First-principles data

- triclinic NaLiLa2Hf4O12 (P1, triclinic): MACE-MPA-0 (machine-learned potential) shear modulus (Hill average) 82.88 GPa, Young's modulus (Hill average) 208.9 GPa, Poisson's ratio (Hill average) 0.260, longitudinal speed of sound in a polycrystal 5.804 km/s, transverse speed of sound in a polycrystal 3.304 km/s, elastic Debye temperature 461.8 K
- trigonal WSiC2 (P3m1, trigonal), +2.4% biaxial strain in the (10-10) plane: PBEsol density of states within about 0.2 eV of the Fermi level 0.358 states/eV per atom
- trigonal SnHfSi2O8 (P3m1, trigonal), on the lattice of SnGeSi2O8: PBEsol (remark: doubtful) hole mass (harmonic mean over directions) 2.204 m_e
- monoclinic YInN2 (C2/m, monoclinic), +1% uniaxial strain along [100]: PBEsol longest distance from Y to its first shell of neighbours 2.453 Å, mean transverse strain -0.236 %
- PbZnSe2, sheet, +1.5% biaxial strain in its plane: LDA calculated band gap 0.7 eV
- tetragonal Pt3Fe3Co2 (P-4m2, tetragonal): PET-OMat-S (machine-learned potential) elastic constant C44 91.43 GPa, Poisson's ratio (Hill average) 0.278, longitudinal speed of sound in a polycrystal 4.127 km/s, transverse speed of sound in a polycrystal 2.289 km/s, elastic Debye temperature 321.2 K
- AlB2-type ZrB2 (P6/mmm): PBE volume 10 Å³/atom; vs experimental value: volume 10.18 Å³/atom (diffraction)
- rhombohedral K2SeBr3I3 (R3m, rhombohedral): PBEsol density 4.059 g/cm³, mean distance to the nearest neighbour 2.890 Å, lattice constant a 7.707 Å, lattice constant c 18.55 Å, mean distance from the Se site to its 6 nearest neighbours 2.680 Å
- layered alpha-LiAlO2, +2.4% biaxial strain in the (0001) plane, other dimensions held: PBE energy relative to the unstrained cell 13.51 meV/atom, mean in-plane stress, positive in tension 10.36 GPa
- orthorhombic Ag5InSn2 (Pmm2, orthorhombic), +2.4% biaxial strain in the (010) plane: PET-OMAD-S (machine-learned potential) volume 20 Å³/atom
- berlinite (AlPO4) (P3121): HSE06@PBE calculated smallest direct gap 7.702 eV
- orthorhombic GaAlNAs (Pmc2_1, orthorhombic): PBEsol formation energy -0.5 eV/atom
- rhombohedral ordered MnTe0.5Se0.5 (R-3m, rhombohedral), +4.5% shear strain between [11-20] and [0001]: PBEsol largest spin moment on one atom 3.877 μB, energy relative to the unstrained cell 5.158 meV/atom, shear stress 1.810 GPa
- cubic NiSi2 (Fm-3m, cubic), +3% biaxial strain in the (111) plane: PBE density of states at the Fermi level 0.324 states/eV per atom, mean Fermi velocity 6.575 10⁵ m/s, mean in-plane stress, positive in tension 7.165 GPa
- cubic NiCu (Pm-3m, cubic): PET-OMat-S (machine-learned potential) formation energy 0.1 eV/atom
- monoclinic In2GeSiO7 (Cm, monoclinic), +1.5% biaxial strain in the (001) plane: MACE-MPA-0 (machine-learned potential) energy relative to the unstrained cell 2.952 meV/atom, mean in-plane stress, positive in tension 2.429 GPa
- hexagonal Ta3FeS6 (P6_322, hexagonal): HSE06 net magnetic moment 0.1 μB/atom
- rhombohedral MoSi7C8 (R3m, rhombohedral), at 2 GPa: PBE lattice constant a 3.092 Å, lattice constant c 62.07 Å, density 3.768 g/cm³, mean distance to the nearest neighbour 1.897 Å, shortest distance from Si to its first shell of neighbours 1.886 Å, longest distance from Si to its first shell of neighbours 1.910 Å
- rhombohedral Mn2HfSnO6 (R3, rhombohedral): MACE-MPA-0 (machine-learned potential) volume 13 Å³/atom
- rhombohedral Pb7Si3 (R3m, rhombohedral): PBEsol volume 33 Å³/atom
- orthorhombic K2Zn3P2Br2 (Ima2, orthorhombic), +1.5% shear strain between [001] and [100]: PBE mean electron effective mass 0.28 m_e
- trigonal ordered Ge0.25Si0.75O2 (P3, trigonal): PBE hole mass (harmonic mean over directions) 1.918 m_e
- C15 HfZn2 (Fd-3m): PBEsol lattice constant a 7.231 Å, density 10.87 g/cm³, mean distance to the nearest neighbour 2.704 Å; vs experimental value: a = 7.32 Å (experimental value quoted from Drašner and Blažina)
- CoPd (P-6m2), -1.5% uniaxial strain along [0001]: r2SCAN density of states within about 0.2 eV of the Fermi level 0.909 states/eV per atom, mean Fermi velocity 3.699 10⁵ m/s, spin polarisation near the Fermi level -73.25 %, largest spin moment on one atom 2.105 μB, energy relative to the unstrained cell 2.801 meV/atom, uniaxial stress, positive in tension -4.622 GPa; vs experimental value: unstrained CoPd (phase not stated): ordered moment 1.97 μB (for Co, neutron diffraction)